DFT results

We ran DFT (r2SCAN) on Al2S2Se (C2/m, #12) and found that its harmonic mean of the directional hole effective masses is 0.655 m0.
When MgCd2WN4 (I-42m) is calculated with evGW@r²SCAN, the computed lowest direct band-gap energy E_dir is 3.342 eV.
We ran DFT-PBEsol on La3CdAl3Ge2 (P-62m) and found that its bulk modulus K is 72 GPa.
We ran r²SCAN+SOC on Sr2Ca2Ru4SiGe3 (I4mm) (+2.4% biaxial strain in the (001) plane) and found that its volume is 22.2 Å³/atom.
When Li2Ga2SeTe3 (C2) is calculated with hybrid DFT (HSE06), the volume is 28.2 Å³/atom.
We ran DFT-PBEsol on chalcopyrite GaLiSe2 and found that its volume is 23.0 Å³/atom. Measurements on GaLiSe2 (Pna21) find a volume of 22.98 Å³/atom (diffraction).
We ran MACE-MPA-0 (machine-learned potential) on B20 AlPd (+0.75% shear strain between [110] and [001]) (remark: without LO-TO splitting) and found that its highest-frequency Γ mode without LO–TO splitting is 300 cm-1.
We ran DFT (r2SCAN) on Ag2BaMgO8V2 (P-3, #147) (+1.5% uniaxial strain along [1-100]) and found that its volume is 13.6 Å³/atom.
When WPdNi4 (F-43m) is calculated with PBEsol+DMFT, the largest paramagnetic-state d-shell local moment at long times is 0.094 μB, the largest instantaneous d-shell moment m_inst is 1.035 μB and the quasiparticle mass renormalization is 1.477.
When ScTiN (P-6m2) is calculated with hybrid DFT (HSE06) (remark: without LO-TO splitting), the highest-frequency Γ mode without LO–TO splitting is 621 cm-1.
When Ag4Pd4Pt (I4/mmm, #139) is calculated with r²SCAN+rVV10, the volume is 15.6 Å³/atom.
We ran DFT-PBEsol on Ag3NbS2SeTe (Cm, #8) and found that its heat of formation is -0.40 eV atom⁻¹.